Al2ZrO5 in Cmcm, +2% biaxial strain in the (001) plane
functional: r²SCAN
lattice constant a: 3.705 Å
lattice constant b: 9.726 Å
lattice constant c: 10.08 Å
density: 4.117 g/cm³
mean distance to the nearest neighbour: 1.906 Å
shortest distance from Al to its first shell of neighbours: 1.835 Å

ZrGeSi in C2/c, no. 15, [001] axis strained uniaxially by -2.4%
functional: GGA-PBEsol
lattice constant a: 5.128 Å
lattice constant b: 8.768 Å
lattice constant c: 5.070 Å
density: 6.370 g/cm³
mean distance to the nearest neighbour: 2.652 Å
shortest distance from Ge to its first shell of neighbours: 2.627 Å

Zr2Ni3Si4 in Cmce
functional: GGA-PBE
lattice constant a: 5.206 Å
lattice constant b: 13.78 Å
lattice constant c: 6.901 Å

NiAs-type PtSb
functional: GGA-PBE
lattice constant a: 4.222 Å
lattice constant c: 5.543 Å
density: 12.30 g/cm³
mean distance to the nearest neighbour: 2.788 Å
observed: a = 4.13 Å (NiAs type, X-ray diffraction)

NbTi3Si3Ge in Pm, no. 6, [100] axis strained uniaxially by -1%
functional: GGA-PBEsol
lattice constant a: 4.363 Å
lattice constant b: 3.586 Å
lattice constant c: 7.558 Å
density: 5.527 g/cm³
mean distance to the nearest neighbour: 2.584 Å
shortest distance from Ti to its first shell of neighbours: 2.527 Å

AuAlTe2 in P3m1, no. 156
functional: GGA-PBEsol
lattice constant a: 4.428 Å
lattice constant c: 7.121 Å
density: 6.581 g/cm³
mean distance to the nearest neighbour: 2.643 Å
shortest distance from Al to its first shell of neighbours: 2.582 Å
longest distance from Al to its first shell of neighbours: 2.769 Å

ordered TiSi0.75Ge0.25 in P2/m, no. 10, [100] axis strained uniaxially by +0.75%
functional: GGA-PBE
lattice constant a: 4.397 Å
lattice constant b: 3.650 Å
lattice constant c: 7.578 Å
density: 4.772 g/cm³
mean distance to the nearest neighbour: 2.616 Å
shortest distance from Si to its first shell of neighbours: 2.592 Å

Mg2PCl in R3m, no. 160, +2.4% (0001) biaxial strain
functional: GGA-PBE
lattice constant a: 4.353 Å
lattice constant c: 19.42 Å
density: 1.798 g/cm³
mean distance to the nearest neighbour: 2.499 Å
shortest distance from P to its first shell of neighbours: 2.391 Å
longest distance from P to its first shell of neighbours: 2.525 Å

Ba2CoAlO5 in Imma, no. 74
functional: PBE+U
lattice constant a: 5.752 Å
lattice constant b: 15.26 Å
lattice constant c: 5.757 Å

PdTeSe in P3m1, no. 156
functional: PBE+D3(BJ)
lattice constant a: 3.912 Å
lattice constant c: 14.58 Å
density: 8.070 g/cm³
mean distance to the nearest neighbour: 2.608 Å
shortest distance from Te to its first shell of neighbours: 2.651 Å
longest distance from Te to its first shell of neighbours: 2.660 Å

KNaGeAs2 in Ima2, no. 46
functional: GGA-PBE
lattice constant a: 6.645 Å
lattice constant b: 6.796 Å
lattice constant c: 12.92 Å
density: 3.239 g/cm³
mean distance to the nearest neighbour: 2.792 Å

ordered MoS0.5Se1.5, ultrathin sheet, -3% uniaxial strain along the shortest lattice vector
functional: GGA-PBEsol
lattice constant a: 3.137 Å
lattice constant b: 5.632 Å
mean distance to the nearest neighbour: 2.443 Å
height between the outermost atoms: 3.405 Å
shortest distance from S to its first shell of neighbours: 2.379 Å
longest distance from S to its first shell of neighbours: 2.396 Å

Hf4ZrN5 in R-3m, -1% biaxial strain in the (0001) plane
functional: GGA-PBEsol
lattice constant a: 3.152 Å
lattice constant c: 39.37 Å
density: 12.87 g/cm³
mean distance to the nearest neighbour: 2.232 Å
shortest distance from N to its first shell of neighbours: 2.209 Å
longest distance from N to its first shell of neighbours: 2.285 Å

ordered Ga0.75Al0.25P in Cm, no. 8, -1.5% (001) biaxial strain
functional: GGA-PBE
lattice constant a: 14.24 Å
lattice constant b: 3.828 Å
lattice constant c: 6.751 Å
density: 3.646 g/cm³
mean distance to the nearest neighbour: 2.365 Å
shortest distance from P to its first shell of neighbours: 2.357 Å

Zr3Ni5Si8 in Pmm2, no. 25, under 2 GPa pressure
functional: GGA-PBE
lattice constant a: 3.863 Å
lattice constant b: 6.882 Å
lattice constant c: 8.359 Å
density: 5.917 g/cm³
mean distance to the nearest neighbour: 2.449 Å
mean distance from the Ni site to its first shell of neighbours: 2.592 Å

K2MgH4 in I4/mmm
functional: GGA-PBEsol
lattice constant a: 3.992 Å
lattice constant c: 13.42 Å
density: 1.655 g/cm³
mean distance to the nearest neighbour: 2.220 Å
shortest distance from H to its first shell of neighbours: 1.996 Å
longest distance from H to its first shell of neighbours: 1.999 Å
observed: a = 4.036, c = 13.592 Å (diffraction)

ordered Mg0.375Zn0.625S0.5Se0.5 in Pm, no. 6, [010] axis strained uniaxially by +0.75%
functional: GGA-PBEsol
lattice constant a: 9.429 Å
lattice constant b: 3.983 Å
lattice constant c: 9.429 Å
density: 3.962 g/cm³
mean distance to the nearest neighbour: 2.387 Å
shortest distance from Se to its first shell of neighbours: 2.425 Å

Sr2RuSnO6 in I4/m, no. 87, [001] axis strained uniaxially by +0.8%
functional: GGA-PBEsol
lattice constant a: 5.573 Å
lattice constant c: 8.182 Å
density: 6.417 g/cm³
mean distance to the nearest neighbour: 2.111 Å
shortest distance from Sn to its first shell of neighbours: 2.049 Å
longest distance from Sn to its first shell of neighbours: 2.092 Å

Cd2AsPTe6 in Cm, -1.5% uniaxial strain along [010]
functional: PBE+D3(BJ)
lattice constant a: 7.047 Å
lattice constant b: 11.97 Å
lattice constant c: 7.537 Å
density: 6.013 g/cm³
mean distance to the nearest neighbour: 2.592 Å
shortest distance from Te to its first shell of neighbours: 2.456 Å

ZrTi2PtSi4 in Pm, no. 6, -1.5% (001) biaxial strain
functional: GGA-PBEsol
lattice constant a: 4.867 Å
lattice constant b: 3.652 Å
lattice constant c: 6.918 Å
density: 6.676 g/cm³
mean distance to the nearest neighbour: 2.455 Å
shortest distance from Pt to its first shell of neighbours: 2.406 Å

Y3NiAlS7 in P63, no. 173, +1% (0001) biaxial strain
functional: GGA-PBE
lattice constant a: 9.667 Å
density: 3.906 g/cm³
mean distance to the nearest neighbour: 2.435 Å

LiAg7O4 in C2/m, +3% biaxial strain in the (100) plane
functional: GGA-PBEsol
lattice constant a: 6.056 Å
lattice constant b: 6.999 Å
lattice constant c: 9.409 Å
density: 6.879 g/cm³
mean distance to the nearest neighbour: 1.984 Å
shortest distance from Ag to its first shell of neighbours: 2.035 Å

Cd3MnTe4 in Pmm2, no. 25
functional: r²SCAN
lattice constant a: 4.595 Å
lattice constant b: 9.198 Å
lattice constant c: 6.488 Å
density: 5.466 g/cm³
mean distance to the nearest neighbour: 2.788 Å

spinel ZnNi2O4, +2.4% (111) biaxial strain
functional: GGA-PBE
lattice constant a: 8.359 Å
density: 5.620 g/cm³
mean distance to the nearest neighbour: 1.971 Å
shortest distance from O to its first shell of neighbours: 1.964 Å
longest distance from O to its first shell of neighbours: 2.022 Å
strain normal to the (111) plane: -2.050 %